Calculated properties

[rev-vdW-DF2] orthorhombic ScHO2 (Cmc2_1), at a pressure of 4 GPa (remark: doubtful): hole mass (harmonic mean over directions) = 1.080 m_e
[AM05] MnSn3Te4 (Pm-3m): magnetic moment = 0.00 μB per atom
[DFT (PBEsol)] tetragonal CuTlSe2 (I-42d), -2.25% (110) biaxial strain: lattice constant a = 5.845 Å, lattice constant c = 11.52 Å, density = 7.196 g/cm³, mean distance to the nearest neighbour = 2.447 Å, shortest distance from Tl to its first shell of neighbours = 2.685 Å, longest distance from Tl to its first shell of neighbours = 2.699 Å; vs measured: unstrained CuTlSe2 (chalcopyrite, I-42d): a = 5.83 Å (300 K); unstrained CuTlSe2 (chalcopyrite, L.T., I-42d): density = 7.11 g/cm³
[DFT-LDA] L11 NiCu: density = 9.740 g/cm³, mean distance to the nearest neighbour = 2.446 Å, lattice constant a = 2.446 Å, lattice constant c = 12.06 Å, mean distance from the Cu site to its 12 nearest neighbours = 2.452 Å
[DFT (PBEsol)] delta-AuSn (P63/mmc), -2% uniaxial strain along [11-20]: volume = 22.5 Å³ per atom; vs measured: unstrained AuSn (P63/mmc): volume = 22.35 Å³/atom (diffraction)
[r2SCAN+SOC] VW3 (Cmmm), +2.4% biaxial strain in the (010) plane: density of states within about 0.2 eV of the Fermi level = 0.462 states/eV per atom, mean Fermi velocity = 5.499 10⁵ m/s, energy relative to the unstrained cell = 22.50 meV/atom, mean in-plane stress, positive in tension = 9.632 GPa
[MACE-MPA-0+D3(BJ) (machine-learned potential)] orthorhombic MoW3S8 (Imm2): volume = 18.0 Å³ per atom
[DFT (PBEsol)] hexagonal dicalcium germanide (Ca2Ge) (P6_3/mmc): lattice constant a = 5.074 Å, lattice constant c = 6.928 Å, density = 3.285 g/cm³, mean distance to the nearest neighbour = 3.087 Å, shortest distance from Ca to its first shell of neighbours = 2.929 Å, longest distance from Ca to its first shell of neighbours = 3.464 Å
[DFT (PBEsol)] orthorhombic HfSn2GeO8 (Pmmm), -0.8% (100) biaxial strain: volume = 11.5 Å³ per atom
[DFT (PBEsol)] tetragonal RbMg2AsSe (I-4m2), -1.5% biaxial strain parallel to (001), zero out-of-plane strain: lowest optical phonon at the zone centre (negative if imaginary) = 27.32 cm⁻¹
[r2SCAN meta-GGA] monoclinic HfMoS3 (P2_1/m) (remark: doubtful: it includes the strain energy of another functional's geometry): formation energy = -1.30 eV per atom
[DFT (PBEsol)] monoclinic YInGa4Al2N8 (Pm), uniaxial strain ε = +2.4% along [100]: volume = 12.5 Å³ per atom